* MgZrN2 (I41/amd), (101) slab, film thickness 8.0 Å: DFT (r2SCAN) theoretical band gap 2.04 eV
* HfFe2Al (P4/mmm), point defect Zr(Hf), Zr doping level: 25%: TPSS density of states within about 0.4 eV of the Fermi level 0.953 states/eV per atom, spin polarisation near the Fermi level -41.85 %, net spin moment of the cell 2.679 μB, largest spin moment on one atom 0.399 μB
* CsK2Sb (Fm-3m), (110) slab, film thickness 9.1 Å: HSEsol ionization potential 2.79 eV [observed: CsK2Sb (Fm-3m): ionisation energy = 2.1 eV (film)]
* Ga2Al2PAs3 (Fmm2), Te substituting for As (site 1 of 2), 1 in 12: DFT-PBEsol theoretical widest gap near the Fermi level 1.078 eV, theoretical gap between filled and empty levels 0.000 eV
* Li3NdBi2 (P-3m1), (10-10) slab, film thickness 4.0 Å: rMS-RPBEl theoretical band gap 0.00 eV
* Li2Ti3O7 (P21/m), In substituting for Ti (site 3 of 3), 1 in 12: DFT-PBEsol net spin moment of the cell 1 μB, largest spin moment on one atom 0.434 μB
* GaB3N4 (P-43m): DFT (r2SCAN) volume 7.2 Å³ per atom
* Sr2Rh3CuGa4 (P-4m2): DFT-PBEsol density of states within about 0.4 eV of the Fermi level 0.513 states/eV per atom
* Mg2SnSiAs4 (I-4), point defect In(Mg) (site 2 of 2), sublattice concentration 1/10: DFT-PBEsol theoretical widest gap near the Fermi level 0.864 eV, theoretical gap between filled and empty levels 0.000 eV
* Ga4NP2Sb (P3m1): hybrid DFT (HSE06) density of states within about 0.4 eV of the Fermi level 0.074 states/eV per atom
* Sr2RuCuO6 (I4/m): HISS theoretical band gap 0.00 eV
* MoRu2Si (P4/mmm), (110) slab, film thickness 8.1 Å: hybrid DFT (HSE06) work function 4.67 eV
* TaCuGa2 (P4/mmm), Ge substituting for Ga, 1 in 16: DFT-PBEsol density of states within about 0.4 eV of the Fermi level 0.272 states/eV per atom
* MgZn2V2O8 (C2/m): PET-OMAD-S+D3(BJ) (machine-learned potential) bulk modulus 133 GPa
* In2V2O7 (C2/m), (110) slab, film thickness 10.3 Å: hybrid DFT (HSE06) theoretical band gap 1.13 eV
* Nb3Fe7CoAl (P3m1), point defect V(Fe)^{×} (next to 1 Co and 5 Fe), 36-atom cell, chemical potentials of the pure elements: r²SCAN+rVV10 (remark: not the ground state; doubtful: it includes the strain energy of another functional's geometry) formation energy 2.40 eV